With HSE06, we obtain for a random alloy of SrBiSbO6 (P-31m) a theoretical energy band gap of 3.27 eV.
With HSE06, we obtain for a disordered solid solution of PbxSn1−xO (x = 0.25) (P4/nmm, tetragonal) a theoretical energy band gap of 0.63 eV.
Calculations on a disordered solid solution of YxIn1−xTaO4 (x = 0.65) (P2/c, monoclinic) with HSE06 yield a theoretical energy band gap of 5.52 eV.
Calculations on a disordered solid solution of Cu2ZnSi0.875Ge0.125S4 (Pmn21, orthorhombic) with HSE06 yield a theoretical energy band gap of 2.42 eV.
With r2SCAN, we obtain for rutile MgF2 (P42/mnm, tetragonal) a theoretical energy band gap of 8.07 eV. When MgF2 (P42/mnm) is measured, the band gap is 12.4 eV (reflectance).
With r2SCAN+rVV10, we obtain for HgCdAsBr (Pmma, orthorhombic) a theoretical energy band gap of 1.53 eV.
With HSE06, we obtain for a disordered solid solution of LaTixY1−xO3 (x = 0.5) (Pnma, orthorhombic) a theoretical energy band gap of 2.31 eV.
With r2SCAN+U+rVV10, we obtain for MnCl2·H2O (Pnma) a theoretical energy band gap of 4.12 eV.
With HSE06, we obtain for a disordered solid solution of Ta2V0.083Ni0.917O6 (P42/mnm, tetragonal) a theoretical energy band gap of 1.62 eV.
Calculations on YInTeSe (R3m, rhombohedral) with r2SCAN+rVV10 yield a theoretical energy band gap of 0.59 eV.
Calculations on a disordered solid solution of HfxZr1−xS3 (x = 0.5) (P21/m, monoclinic) with HSE06 yield a theoretical energy band gap of 1.96 eV.
With HSE06, we obtain for a disordered solid solution of PbxSn1−xTe (x = 0.257) (Fm-3m, cubic) a theoretical energy band gap of 0.58 eV.
With HSE06, we obtain for a disordered solid solution of CuAl(Te1−xSex)2 (x = 0.104) (I-42d, tetragonal) a theoretical energy band gap of 2.13 eV.
Calculations on a disordered solid solution of ZnxMg1−xGeP2 (x = 0.25) (I-42d, tetragonal) with HSE06 yield a theoretical energy band gap of 2.09 eV.
Calculations on a disordered solid solution of GdxCa1−xTiO3 (x = 0.375) (Pnma, orthorhombic) with HSE06 yield a theoretical energy band gap of 0.78 eV.
Calculations on a disordered solid solution of (SrxCa1−x)2SiO4 (x = 0.75) (P21/c, monoclinic) with HSE06 yield a theoretical energy band gap of 6.36 eV.
With HSE06, we obtain for a disordered solid solution of LuScSi2O7 (C2/m, monoclinic) a theoretical energy band gap of 6.48 eV.
Calculations on a disordered solid solution of (GdxY1−x)2WO6 (x = 0.875) (P212121, orthorhombic) with HSE06 yield a theoretical energy band gap of 4.95 eV.
With HSE06, we obtain for a random alloy of Ag0.312Cu2.688PS4 (Pmn21) a theoretical energy band gap of 2.29 eV.
With HSE06, we obtain for a disordered solid solution of GaP1−xAsx (x = 0.509) (F-43m, cubic) a theoretical energy band gap of 2.02 eV.
Calculations on a disordered solid solution of Bi2S1.875Se1.125 (Pnma, orthorhombic) with HSE06 yield a theoretical energy band gap of 1.80 eV.
With HSE06, we obtain for a disordered solid solution of InxBi1−xN (x = 0.633) (P63mc, hexagonal) (remark: The cell didn't keep the structure that is given, since its atoms moved up to 1.6 Å from their sites, so its values are those of a distorted form) a theoretical energy band gap of 1.53 eV.
With HSE06, we obtain for a disordered solid solution of GexSn1−xSe (x = 0.625) (Pnma, orthorhombic) a theoretical energy band gap of 1.31 eV.
With HSE06, we obtain for a disordered solid solution of BaAgBi1−xPx (x = 0.767) (P63/mmc, hexagonal) a theoretical energy band gap of 0.71 eV.